Calculated properties

## PdCoRuSi6 in P3m1, no. 156
PET-OMat-S (machine-learned potential) results
compression modulus: 147 GPa

## cubic diamond (carbon)
DFT (PBEsol) results
ε(0): 5.8
measured: static permittivity 5.7 (roughly)

## CdHgPF in P-6m2
DFT-LDA results
V/N: 20.3 Å3/atom

## wurtzite cadmium(II) selenide, ε_biax = +2.4% in the (0001) plane
PET-OMAD-S (machine-learned potential) results
lowest zone-center optical phonon frequency (negative if imaginary): 33.81 cm-1

## Sc2SeTe2 in R-3m, no. 166
rev-vdW-DF2 results
theoretical density: 5.230 g/cc
avg. NN distance rNN: 2.830 Å
unit-cell edge length a: 3.974 Å
lattice parameter c: 29.53 Å
⟨d⟩ from the Sc site to its 6 NNs: 2.837 Å

## L10 MnPt, ε_biax = +0.5% in the (110) plane
DFT (PBEsol) results
remark: not the ground state
magnetic moment per atom: 2.12 μB/atom

## AlGaSc2N4 in Imm2, no. 44
DFT (PBE) results
remark: doubtful: it includes the strain energy of another functional's geometry
energy relative to the ordered P4/mmm structure: -21.97 meV atom⁻¹

## Ir2MgO4 in Fd-3m, no. 227, ε_biax = +1% in the (001) plane
mBJ results
theoretical Eg: 2.45 eV

## B2 nickel monoaluminide in Pm-3m, no. 221, ε_biax = +0.8% in the (111) plane
EAM (force field) results
V/N: 11.5 Å3/atom
measured: unstrained NiAl (Pm-3m): volume 11.96 Å³/atom (diffraction)

## VTaO5 in Pm, no. 6, pressurized to 1.5 GPa
DFT (PBEsol) results
directional harmonic mean hole mass ⟨1/mh*⟩⁻¹: 1.936 m_0

## α-cristobalite-like carbon dioxide, ε_biax = -2.4% in the (001) plane
PBEsol+D3 results
electron effective mass m*: 1.02 m_0

## In7Pt3 in Im-3m, no. 229
r2SCAN meta-GGA results
V/N: 21.5 Å3/atom
measured: volume 20.95 Å³/atom (293 K, diffraction)